{"formula": "VNbP2", "sg": "P-3m1", "xc": "PET-OMat-S (machine-learned potential)", "average volume per atom [Å³/atom]": 15}
{"formula": "tin niobate", "sg": "No. 15", "case": "-1.2% axial strain in the [100] direction", "xc": "SevenNet-0 (machine-learned potential)", "average volume per atom [Å³/atom]": 14, "measured": "unstrained SnNb2O6 (C2/c): volume 12.87 Å³/atom (diffraction)"}
{"formula": "Sn5Si2C", "sg": "P3m1", "xc": "PET-OMAD-S (machine-learned potential)", "average volume per atom [Å³/atom]": 26}
{"formula": "ordered Al0.75Ga0.25Se0.5S0.5", "sg": "No. 6", "xc": "rVV10", "average volume per atom [Å³/atom]": 24}
{"formula": "ZrHfNbN3", "sg": "No. 156", "xc": "HSE12s", "average volume per atom [Å³/atom]": 11}
{"formula": "RuNi3", "sg": "I4/mmm", "xc": "PBEsol", "average volume per atom [Å³/atom]": 11}
{"formula": "rock-salt CaO", "sg": "Fm-3m", "case": "+1.6% uniaxial strain along [110]", "xc": "r²SCAN+D3(BJ)", "average volume per atom [Å³/atom]": 14, "measured": "unstrained CaO (Fm-3m): volume 13.92 Å³/atom (300 K, diffraction)"}
{"formula": "La2AgIn3", "sg": "P3m1", "case": "at 3 GPa", "xc": "HSE06", "average volume per atom [Å³/atom]": 27}
{"formula": "MoC", "sg": "P21/m", "xc": "r2SCAN", "average volume per atom [Å³/atom]": 11}
{"formula": "ordered AgAlSeTe0.5S0.5", "sg": "No. 1", "xc": "PBEsol", "average volume per atom [Å³/atom]": 24}
{"formula": "InSi3C3N", "sg": "No. 6", "xc": "PET-OMat-S (machine-learned potential)", "average volume per atom [Å³/atom]": 12}
{"formula": "H4SnNCl3", "sg": "No. 146", "case": "at p = 3 GPa", "xc": "rVV10", "average volume per atom [Å³/atom]": 17}